InGaN2 (space group Cm) (-1.6% uniaxial strain along [100]) was studied in DFT (PBE), where its calculated lowest direct bandgap equals 0.340 eV. As measured, In0.5Ga0.5N (alloy, wurtzite, P63mc) has a band gap of 1.75 eV (film, 295 K, optical absorption).

Sc<sub>2</sub>Ge<sub>2</sub>Te<sub>5</sub> (space group P-3m1, no. 164) (-3% isotropic strain within the (0001) plane) was studied in B3LYP, where its calculated lowest direct bandgap equals 1.632 eV.

Within DFT-LDA, rock-salt RbCl is found to have a calculated lowest direct bandgap of 4.751 eV. Measurements on it find a band gap of 8.5 eV.

Within GFN1-xTB (tight binding), 3R-MoSSe (space group R3m, no. 160) (+2% uniaxial deformation along [11-20]) is found to have a calculated lowest direct bandgap of 1.233 eV.